First-principles data

Formula	Space group	System	experimental value	Method	Volume per atom [Å3/atom]
monoclinic CaO6V2	Cm, #8	non-spin-polarized	-	r2SCAN	13.7
monoclinic CsF3Tl	C2/m, #12	-	-	r2SCAN+rVV10	21.2
trigonal NNbO	P3m1, #156	-	NNbO (P21/c): volume = 10.65 Å³/atom (diffraction)	r2SCAN+rVV10	13.0
tetragonal K2O	I4_1/amd, #141	-	K2O (Fm-3m): volume = 22.22 Å³/atom (diffraction)	r2SCAN	29.3
hexagonal Br3CoK	P6_3/mmc, #194	-	-	r2SCAN+rVV10	27.8
tetragonal B5H9	I4mm, #107	-	volume = 9.85 Å³/atom (diffraction)	r2SCAN+rVV10	9.1
orthorhombic IrTi3	Cccm, #66	non-spin-polarized	IrTi3 (Pm-3n): volume = 15.71 Å³/atom (diffraction)	PBE	15.8
Mg5Ni2O8	P-1	-	-	r2SCAN+U	9.6